{"compound": "smithsonite (ZnCO3)", "space_group": "No. 167", "expt.": "volume 9.39 Å³/atom (diffraction)", "method": "DFT-PBEsol", "V/N [A^3/atom]": 9}
{"compound": "HfSTe", "system": "2D form, bilayer, parallel stacking, Te over S", "method": "DFT (LDA)", "electronic density of states near the Fermi level (within about 0.2 eV) [states/eV per atom]": 0.258, "interlayer binding energy Eb of the two sheets [J/m^2]": 0.100}
{"compound": "YAl2Si2", "space_group": "No. 164", "expt.": "volume 20.06 Å³/atom (diffraction)", "method": "PET-OMat-S (machine-learned potential)", "V/N [A^3/atom]": 20}
{"compound": "Sb2SeTe2", "system": "2D form, bilayer, 180° twist, Te on top of Se", "method": "MS2", "remark": "doubtful", "conduction band minimum below the vacuum level [eV]": 5.0}
{"compound": "AgCuPdSn", "space_group": "Pmn21", "method": "DFT-PBEsol", "formation enthalpy [eV per atom]": -0.2}
{"compound": "Ca3Pb", "space_group": "No. 221", "method": "DFT (r2SCAN)", "formation enthalpy [eV per atom]": -0.5}
{"compound": "Co2NiPdSi3Ge", "space_group": "No. 6", "system": "2/2 SL", "method": "DFT-PBEsol", "remark": "doubtful: it includes the strain energy of another functional's geometry", "formation enthalpy [eV per atom]": -0.5}
{"compound": "B1 CaSe", "expt.": "band gap 3.85 eV (NaCl type, single crystal, 2 K, indirect, X conduction band to Gamma valence band)", "method": "HSE06@PBE", "computed band gap [eV]": 3.1}
{"compound": "TiSiS4", "space_group": "No. 65", "method": "LAK", "electronic density of states near the Fermi level (within about 0.4 eV) [states/eV per atom]": 0.124}
{"compound": "PbSnF2I2", "space_group": "No. 99", "method": "rev-vdW-DF2", "computed band gap [eV]": 1.6}
{"compound": "WS2", "system": "sheet", "method": "PBE+D3(BJ)", "formation enthalpy [eV per atom]": -0.9}
{"compound": "AlVSe2S2", "space_group": "No. 6", "system": "1/1 SL", "method": "PBE+D3(BJ)", "computed band gap [eV]": 0.0}
{"compound": "Ti2TaNbSi2Ge2", "space_group": "Pmm2", "system": "1 + 1 superlattice", "method": "PET-OMat-S (machine-learned potential)", "V/N [A^3/atom]": 16}
{"compound": "CoPdBiAs", "space_group": "No. 25", "method": "DFT-PBEsol", "V/N [A^3/atom]": 18}
{"compound": "ZnCdHg2S4", "space_group": "No. 6", "system": "3/3 SL", "method": "PET-MAD-S 1.6 (machine-learned potential)", "formation enthalpy [eV per atom]": -0.6}
{"compound": "Mn6Zn2CN", "space_group": "No. 123", "method": "hybrid DFT (HSE06)", "maximum spin magnetic moment on a single atom [μ_B]": 3.528}
{"compound": "Hf4CN3", "space_group": "No. 12", "method": "vdW-DF-cx", "electronic density of states near the Fermi level (within about 0.4 eV) [states/eV per atom]": 0.258}
{"compound": "Mo2TeSSe2", "space_group": "No. 160", "system": "1/1 SL", "method": "PBE+D3(BJ)", "electron band mass [m₀]": 0.69}
{"compound": "TiWAl2Co2", "space_group": "No. 115", "system": "2/2 SL", "method": "DFT-PBEsol", "total magnetic moment per atom [μB/atom]": 0.0}
{"compound": "InGaSTe", "system": "2D form, bilayer, 180° twist, S above a hollow site", "method": "DFT (LDA)", "remark": "doubtful", "conduction band minimum below the vacuum level [eV]": 4.2}
{"compound": "ordered Hf0.25Zr0.75C", "space_group": "No. 65", "method": "MACE-MPA-0 (machine-learned potential)", "V/N [A^3/atom]": 13}
{"compound": "alpha-SnTe", "expt.": "SnTe (Fm-3m): volume 31.11 Å³/atom (diffraction)", "method": "DFT-PBEsol", "V/N [A^3/atom]": 31}
{"compound": "Fe2Co2PdPtNi2", "space_group": "Pmmm", "system": "2 + 2 superlattice", "method": "PW91", "total magnetic moment per atom [μB/atom]": 1.4}
{"compound": "ZrTiCl2F2", "space_group": "No. 164", "system": "2/2 SL", "method": "DFT-PBE", "electronic density of states near the Fermi level (within about 0.4 eV) [states/eV per atom]": 0.753, "degree of spin polarisation around EF [%]": 33.76, "maximum spin magnetic moment on a single atom [μ_B]": 0.894}
{"compound": "Mg2ZnAs2", "space_group": "No. 115", "method": "DFT-PBE", "V/N [A^3/atom]": 20}
{"compound": "FeCoPt4Ni2", "space_group": "No. 47", "system": "2/2 SL", "method": "DFT (LDA)", "electronic density of states near the Fermi level (within about 0.4 eV) [states/eV per atom]": 1.276, "degree of spin polarisation around EF [%]": -21.59, "maximum spin magnetic moment on a single atom [μ_B]": 2.828}
{"compound": "InAlNSb", "space_group": "No. 156", "method": "DFT-PBEsol", "formation enthalpy [eV per atom]": 0.0}
{"compound": "AlGaPSb", "space_group": "No. 6", "system": "1/1 SL", "method": "PET-OMat-S (machine-learned potential)", "modulus of rigidity (Hill average) [GPa]": 32.34, "VRH Young's modulus [GPa]": 81.52, "VRH Poisson's ratio": 0.260, "calculated Vickers hardness (empirical relation) [GPa]": 4.883, "polycrystalline longitudinal sound velocity [km s⁻¹]": 4.939, "transverse elastic wave velocity in the polycrystal [km s⁻¹]": 2.811}
{"compound": "GaS", "system": "sheet", "method": "PBE+D3(BJ)", "VBM depth below vacuum [eV]": 6.3}
{"compound": "Ti2Cr2CN3", "space_group": "Cmm2", "system": "2 + 2 superlattice", "method": "revTPSS", "total magnetic moment per atom [μB/atom]": 0.5}
{"compound": "Cd2AsI", "system": "2D form, bilayer, parallel stacking, I over As", "method": "HSE06@PBE", "computed minimum vertical band gap [eV]": 0.765}
{"compound": "AlInGa2N2As2", "space_group": "No. 25", "system": "1/1 SL", "method": "DFT-PBE", "V/N [A^3/atom]": 18}